Computed values

Cu2FeMo2O8 (P-1)
functional: PBE+U
lattice parameter a: 5.088 angstrom
lattice parameter b: 5.695 angstrom
c: 6.025 angstrom

GaN4Sc2Y (R3m), in the unit cell of YSc2InN4
functional: r²SCAN
calculated electronic band gap: 1.00 eV

silver chromium disulfide (AgCrS2) (R3m)
functional: PET-OMat-S (machine-learned potential)
volume per atom: 18.5 A^3/atom
experimental value: volume = 18.11 Å³/atom (diffraction)

Mo2ReS3Se3, sheet, -2% biaxial strain in its plane
functional: PBE
⟨dNN⟩: 2.434 angstrom
thickness t measured between outermost atomic centres: 3.501 angstrom
shortest Re–neighbor distance in the first coordination shell: 2.396 angstrom
longest center-to-vertex distance in the Re coordination polyhedron: 2.540 angstrom

MgSeSnTe (P-6m2)
functional: PBEsol+D3
calculated electronic band gap: 0.00 eV

barium ditelluride (BaTe2) (I4/mcm), (001) in-plane biaxial strain of +1%
functional: PBEsol
strain along the (001) plane normal: -0.890 %

O5WZr (Pm)
functional: PET-MAD-S 1.6 (machine-learned potential)
lowest optical phonon frequency at Γ (imaginary shown as negative): -145.7 cm-1

NbSi (Cmmm)
functional: PET-OMat-S (machine-learned potential)
remark: without LO-TO splitting
top zone-centre optical mode: 384 cm-1

CLi6Se (P-6m2)
functional: PET-OMat-S (machine-learned potential)
bulk modulus B: 36 GPa

lithium thioantimonate (Li3SbS4) (I-43m)
functional: HSE06
calculated minimum direct band gap: 3.010 eV

Mg5O6Zn (P31m), shear strain of +1.5% between the [11-20] and [0001] directions
functional: PBE
⟨dNN⟩: 1.987 angstrom
shortest Mg–neighbor distance in the first coordination shell: 1.982 angstrom
longest center-to-vertex distance in the Mg coordination polyhedron: 2.004 angstrom

CoHfNiSi2 (I-4m2)
functional: PBE
electronic density of states near the Fermi level (within about 0.2 eV): 0.515 states/eV per atom
spin polarisation near the Fermi level: 1.86 %
largest local magnetic moment (spin contribution): 0.643 μB